First-principles data

Rb2LiAsO4 (Cmc21) was studied in r²SCAN, where its mean atomic volume equals 17 Å3/atom. Measurements on Rb2LiAsO4 (Cmc21) find a volume of 16.88 Å³/atom (diffraction). Within r²SCAN, YbCoIn<sub>5</sub> (P4/mmm) is found to have a mean atomic volume of 22 Å3/atom. Measurements on it find a volume of 22.07 Å³/atom (diffraction). Within HSE, yttrium selenide fluoride (YSeF) (P-6m2) is found to have a mean atomic volume of 18 Å3/atom. In the lab, YSeF (Pnma) shows a volume of 21.28 Å³/atom (diffraction). Lu(BF<sub>4</sub>)F<sub>2</sub> (P-4m2) was studied in r²SCAN, where its mean atomic volume equals 14 Å3/atom. TlAgMg<sub>2</sub>Te<sub>3</sub> (P3m1) was studied in r²SCAN, where its mean atomic volume equals 32 Å3/atom. Within r²SCAN, Rb<sub>2</sub>ScInO<sub>4</sub> (P2/m) is found to have a mean atomic volume of 15 Å3/atom. Within r²SCAN+rVV10, HfMoTe (P4/nmm) is found to have a mean atomic volume of 22 Å3/atom. AgScS<sub>2</sub> (P-3m1) was studied in r²SCAN+rVV10, where its mean atomic volume equals 19 Å3/atom. Within r²SCAN, MgCoGe (P4/nmm) is found to have a mean atomic volume of 15 Å3/atom. Within LDA, BaAuPb (P-6m2) is found to have a mean atomic volume of 29 Å3/atom. Within r²SCAN, Na3SbSeS3 (R3m) is found to have a mean atomic volume of 24 Å3/atom. Pa2C2S (P-3m1) was studied in r²SCAN, where its mean atomic volume equals 18 Å3/atom. Within GGA-PBEsol, Mg<sub>2</sub>Ru<sub>2</sub>Al (I4/mmm) is found to have a mean atomic volume of 16 Å3/atom. Within r²SCAN, Zr2MoC2P (R3m) is found to have a mean atomic volume of 14 Å3/atom. Tl4SnSe3 (I4/mcm) was studied in r²SCAN+rVV10, where its mean atomic volume equals 28 Å3/atom. mercury(II) fluoride (HgF<sub>2</sub>) (P-62m) was studied in r²SCAN+D4, where its mean atomic volume equals 13 Å3/atom. Experiment gives HgF2 (Fm-3m) a volume of 14.17 Å³/atom (diffraction). Within r²SCAN+D4, iodine chloride (ICl) (Pnma) is found to have a mean atomic volume of 33 Å3/atom. As measured, ICl (P21/c) has a volume of 35.72 Å³/atom (diffraction). NiSi4 (P-3m1) was studied in r²SCAN, where its mean atomic volume equals 17 Å3/atom. Within r²SCAN, Ca<sub>2</sub>Mg<sub>5</sub>Pd<sub>3</sub> (P4/mbm) is found to have a mean atomic volume of 21 Å3/atom. RhPS (Pmn21) was studied in r²SCAN, where its mean atomic volume equals 16 Å3/atom. Ge<sub>2</sub>Sb<sub>2</sub>TeSe<sub>2</sub>S<sub>2</sub> (P-3m1) was studied in optB86b-vdW, where its mean atomic volume equals 25 Å3/atom. Within GGA-PBEsol, SrCd<sub>2</sub>In (P4/mmm) is found to have a mean atomic volume of 27 Å3/atom. Na<sub>2</sub>ZnTiSe<sub>4</sub> (I-4) was studied in r²SCAN+rVV10, where its mean atomic volume equals 27 Å3/atom. Within HSE, Na2Ti2Si2O9 (Pbcn) is found to have a mean atomic volume of 11 Å3/atom. In the lab, it shows a volume of 11.04 Å³/atom (diffraction). Tl4CdI6 (P4/mnc) was studied in r²SCAN+rVV10, where its mean atomic volume equals 37 Å3/atom. Measurements on it find a volume of 37.20 Å³/atom (293 K, diffraction). Within r²SCAN, Li<sub>2</sub>AgSn<sub>2</sub> (I4<sub>1</sub>/amd) is found to have a mean atomic volume of 22 Å3/atom. Within r²SCAN, Li<sub>2</sub>CdSiO<sub>4</sub> (Pnma) is found to have a mean atomic volume of 11 Å3/atom. Experimentally, Li2CdSiO4 (Pnma) has a volume of 11.11 Å³/atom (diffraction). Within r²SCAN+rVV10, bismuth sulfide bromide (BiSBr) (Pmmn) is found to have a mean atomic volume of 28 Å3/atom. As measured, BiSBr (Pnma) has a volume of 26.00 Å³/atom (diffraction). Ba<sub>2</sub>SiTe<sub>4</sub> (P2<sub>1</sub>/m) was studied in r²SCAN, where its mean atomic volume equals 38 Å3/atom. tin(II) sulfate (SnSO<sub>4</sub>) (C2/c) was studied in r²SCAN+rVV10, where its mean atomic volume equals 13 Å3/atom. In the lab, SnSO4 (Pnma) shows a volume of 13.87 Å³/atom (diffraction). Mg<sub>2</sub>BeC (P6<sub>3</sub>/mmc) was studied in r²SCAN, where its mean atomic volume equals 13 Å3/atom. Within GGA-PBEsol, BaHg<sub>2</sub>Tl<sub>2</sub> (P4/nmm) is found to have a mean atomic volume of 30 Å3/atom. As measured, BaHg2Tl2 (P42/mnm) has a volume of 28.95 Å³/atom (293 K, diffraction).